{"compound": "r-TiAl₂", "system": "interstitial hydrogen atom", "method": "DFT (r2SCAN)", "binding energy Eb of one inserted H atom [eV]": -0.26, "excess volume of the cell with one added H atom over the pristine cell [Å³]": 1.6, "change in the cell's net magnetic moment due to a single hydrogen interstitial [μ_B]": 0.00}
{"compound": "Tc2CoRu", "space_group": "Cmcm", "method": "DFT (r2SCAN)", "mean atomic volume [A^3/atom]": 12.9}
{"compound": "KGaSiTe₄", "space_group": "P4/nbm", "method": "r²SCAN+rVV10", "mean atomic volume [A^3/atom]": 34.5}
{"compound": "Ca₃Al₂Hf₂SiO₁₂", "space_group": "I4₁/acd", "method": "PBEsol, at the ground state's structure", "predicted Ce³⁺ 5d level position below the host CBM [eV]": 0.77}
{"compound": "CaBePF", "space_group": "P4/nmm", "method": "hybrid DFT (HSE06)", "remark": "or more", "largest principal hole effective mass (HSE06) [m0]": 50}
{"compound": "YFe4B", "space_group": "P6/mmm", "method": "DFT (r2SCAN)", "ρ_calc [g/cm3]": 6.81, "decomposition energy ΔEd (compound minus competing phases) [meV/atom]": 22, "cohesive energy (E_coh) [eV/atom]": 4.99, "DOS at EF [per eV per atom]": 0.39}
{"compound": "VO₂", "space_group": "P6₃/mmc", "method": "r²SCAN+rVV10", "G-modulus [GPa]": 53, "tensile modulus [GPa]": 135}
{"compound": "Rb₂NaLiCa₄I₁₂", "space_group": "P2₁/c", "method": "r²SCAN+rVV10", "G-modulus [GPa]": 8, "tensile modulus [GPa]": 21}
{"compound": "SnO(SO₄)", "space_group": "C2/c", "method": "the study of doping limits (r²SCAN, against HSE06's band edges)", "p-type Fermi level limit above Ev [eV]": 0.98}
{"compound": "MnPd₄(001) surface", "space_group": "I4/m", "method": "DFT (r2SCAN)", "surface energy [J m-2]": 1.71}
{"compound": "SiC", "space_group": "R-3m", "system": "neutral silicon vacancy, Si-rich limit", "method": "DFT (r2SCAN)", "formation enthalpy [eV]": 5.51}
{"compound": "CsBeSi₃P₅", "space_group": "C2/c", "method": "hybrid DFT (HSE06)", "theoretical band gap Eg [eV]": 1.58}
{"compound": "Li₂Ge(OH)₆", "space_group": "P-3", "method": "r²SCAN+rVV10", "mean atomic volume [A^3/atom]": 7.1}
{"compound": "CsKMo3O10", "space_group": "Pnma", "method": "r²SCAN+U+rVV10", "mean atomic volume [A^3/atom]": 16.0, "experiment": "CsKMo3O10 (P-1): volume = 16.22 Å³/atom (293 K, diffraction)"}
{"compound": "HgCdP₄", "space_group": "Pc", "method": "r²SCAN+rVV10", "ρ_calc [g/cm3]": 5.28, "decomposition energy ΔEd (compound minus competing phases) [meV/atom]": 26, "cohesive energy (E_coh) [eV/atom]": 2.80}
{"compound": "LiBaTeF", "space_group": "P4/nmm", "method": "r²SCAN+rVV10", "electron effective mass for density of states calculations [m0]": 0.52, "hole density-of-states effective mass [m0]": 3.76, "minimum CB to CB+1 separation ΔE_min around the CBM [eV]": 0.38, "lightest principal electron mass [m0]": 0.47, "heaviest principal electron mass [m0]": 0.73, "absolute CBM offset between spin channels [eV]": 0.00}
{"compound": "VB2", "space_group": "I41/amd", "method": "DFT (r2SCAN)", "formation enthalpy [eV/atom]": -0.76, "experiment": "VB2 (P6/mmm): formation enthalpy = -212.1 kJ/mol, or -0.7328 eV/atom (298 K, solute-solvent drop calorimetry)"}
{"compound": "YBiO₄", "space_group": "P2/c", "method": "DFT (r2SCAN)", "G-modulus [GPa]": 43, "tensile modulus [GPa]": 116}
{"compound": "ZnHfTa2O8", "space_group": "C2/c", "method": "DFT (r2SCAN)", "bulk modulus K [GPa]": 172}
{"compound": "Lu₂GeO₅(10-1) surface", "space_group": "C2/c", "method": "DFT (r2SCAN)", "ionization energy [eV]": 7.28}
{"compound": "Ni₂GaO₄(100) surface", "space_group": "Fd-3m", "method": "DFT (r2SCAN)", "ΔE_S* (r2SCAN) [eV]": -0.49}
{"compound": "Zr₅CN₄", "space_group": "Cmcm", "method": "DFT (r2SCAN)", "magnetic moment per atom [Bohr magnetons per atom]": 0.00}
{"compound": "Be10Se11", "space_group": "C2/m", "method": "hybrid DFT (HSE06)", "theoretical smallest valence-to-conduction band separation at the same k-point [eV]": 0.65}
{"compound": "FeRuIrGe", "space_group": "P2₁/m", "method": "DFT (r2SCAN)", "bulk modulus K [GPa]": 246}
{"compound": "Ta₁₆CuGe₄C₈Se₈", "space_group": "R3m", "method": "DFT (r2SCAN)", "bulk modulus K [GPa]": 104}
{"compound": "Y₃Ga₃Mo₂O₁₂", "space_group": "Ia-3d", "method": "DFT (r2SCAN)", "formation enthalpy [eV/atom]": -2.70}
{"compound": "Gd₈Lu₄Al₁₇Si₃O₄₅N₃", "space_group": "P1", "method": "hybrid DFT (HSE06)", "theoretical band gap Eg [eV]": 4.90}
{"compound": "Zn₁₆S₁₅(211) surface", "space_group": "I-43m", "method": "DFT (r2SCAN)", "remark": "perhaps lowered by a distortion", "surface energy [J m-2]": 0.58}
{"compound": "LuScC", "space_group": "F-43m", "method": "DFT (r2SCAN)", "formation enthalpy [eV/atom]": -0.52}
{"compound": "Nb₂Ge", "space_group": "I4/mcm", "method": "DFT (r2SCAN)", "magnetic moment per atom [Bohr magnetons per atom]": 0.00}
{"compound": "Cs6Pb5InBr18", "space_group": "P-1", "system": "(120) surface", "method": "r²SCAN+rVV10", "remark": "perhaps lowered by a distortion", "surface energy [J m-2]": 0.27}
{"compound": "PbBeF₄", "space_group": "Pnma", "method": "r²SCAN+rVV10", "magnetic moment per atom [Bohr magnetons per atom]": 0.00}